First-principles data

Q: What does DFT (PBEsol) give for ordered Hg<sub>0.2</sub>Zn<sub>0.8</sub>S (R3m) (uniaxial [1-100] strain of +0.5%)?
A: The energy difference ΔE with respect to the unstrained lattice is 0.093 meV atom⁻¹ and the uniaxial tensile stress (negative in compression) is 0.390 GPa.

Q: What does PBE+D4+U give for zinc-blende ZnO (shear strain of +3.6% between the [001] and [110] directions)?
A: The electron effective mass m* is 0.19 m_e.
Experiment gives unstrained ZnO (P63mc) an electron mass of 0.24 mₑ.

Task: estimate the DFT (r2SCAN) result for tantalum pentoxide (Pbam).
Answer: calculated lowest direct band-gap energy E<sub>dir</sub> 3.584 eV
In the lab, Ta2O5 (Amm2) shows a band gap of 4.0 eV (powder, diffuse reflectance).

Task: estimate the PET-OMat-S (machine-learned potential) result for ordered Sn<sub>0.25</sub>Si<sub>0.25</sub>Ge<sub>0.5</sub> (Cm).
Answer: ΔH<sub>f</sub> 0.1 eV atom⁻¹

Q: What does AM05 give for Al<sub>3</sub>YLa<sub>2</sub>O<sub>9</sub> (Cmmm)?
A: The calculated band gap is 3.2 eV.

Task: estimate the PBEsol+U result for TaBiPb<sub>2</sub>O<sub>6</sub> (P4/mmm).
Answer: calculated band gap 0.0 eV

Q: What does SevenNet-l3i5 (machine-learned potential) give for ordered MgTi<sub>0.5</sub>Zr<sub>0.5</sub>O<sub>3</sub> (P4/mcc)?
A: The volume per atom is 12 Å^3/atom.

Task: estimate the PET-OMat-S (machine-learned potential) result for CdPbSeTe (R3m) (+1.6% [0001] uniaxial strain, lateral dimensions fixed) (remark: without LO-TO splitting).
Answer: highest phonon wavenumber at q = 0 (without LO–TO splitting) 125 cm-1

Q: What does GLLB-SC give for a sheet of Y2Te3?
A: The calculated band gap is 2.4 eV.

Task: estimate the vdW-DF2 result for LaLuO3 (R-3c).
Answer: hole effective mass (harmonic mean over directions) 0.899 m_e

Q: What does DFT (PBEsol) give for Ga<sub>7</sub>P<sub>4</sub>As<sub>3</sub> (R3)?
A: The lowest ω<sub>opt</sub>(Γ) (< 0 if imaginary) is 85.29 cm-1.

Task: estimate the PET-OMat-S (machine-learned potential) result for Ag<sub>2</sub>Ni (Immm) (remark: without LO-TO splitting).
Answer: highest phonon wavenumber at q = 0 (without LO–TO splitting) 185 cm-1